{"compound": "BiSnTa₉W₁₂", "space_group": "#99", "method": "DFT-r2SCAN", "mean atomic volume [Å³ per atom]": 17.7}
{"compound": "dialuminum trisulfide", "space_group": "#160", "method": "HSE06+D3", "mean atomic volume [Å³ per atom]": 18.7}
{"compound": "F₂O₄SeSn", "space_group": "#85", "method": "r²SCAN+rVV10", "mean atomic volume [Å³ per atom]": 17.4}
{"compound": "Ca2Mg4AsP3", "space_group": "P-3m1", "method": "r²SCAN+rVV10", "mean atomic volume [Å³ per atom]": 21.8}
{"compound": "B₃In₂Ir₆Pb", "space_group": "#189", "method": "DFT-r2SCAN", "mean atomic volume [Å³ per atom]": 15.3}
{"compound": "Sr3AlO4F", "space_group": "I4/mcm", "method": "DFT-r2SCAN", "mean atomic volume [Å³ per atom]": 14.1}
{"compound": "ScTiSb", "space_group": "P4/nmm", "method": "DFT-r2SCAN", "mean atomic volume [Å³ per atom]": 21.0}
{"compound": "Ag₃Al₂O₉Si₂", "space_group": "#141", "method": "DFT-r2SCAN", "mean atomic volume [Å³ per atom]": 17.6}
{"compound": "Hf₆NZr₃", "space_group": "#36", "method": "DFT-r2SCAN", "mean atomic volume [Å³ per atom]": 20.8}
{"compound": "Ba₅Br₂Ga₂In₂Sn₄", "space_group": "#166", "method": "r²SCAN+rVV10", "mean atomic volume [Å³ per atom]": 33.7}
{"compound": "alpha-HgI2", "space_group": "P42/nmc", "method": "HSE06+D3", "mean atomic volume [Å³ per atom]": 38.6, "observed": "volume = 39.46 Å³/atom (diffraction)"}
{"compound": "lithium metagermanate", "space_group": "#12", "method": "r²SCANh", "mean atomic volume [Å³ per atom]": 8.3, "observed": "Li2GeO3 (Cmc21): volume = 10.66 Å³/atom (diffraction)"}
{"compound": "In₂O₆W", "space_group": "#136", "method": "DFT (LDA)", "mean atomic volume [Å³ per atom]": 12.0}
{"compound": "P₂Ra₂S₆", "space_group": "#14", "method": "r²SCAN+rVV10", "mean atomic volume [Å³ per atom]": 26.3}
{"compound": "MoNi₃O₆", "space_group": "#146", "method": "r²SCAN+U", "mean atomic volume [Å³ per atom]": 10.2}
{"compound": "Ge₂IrNi", "space_group": "#11", "method": "r²SCAN+rVV10", "mean atomic volume [Å³ per atom]": 14.5}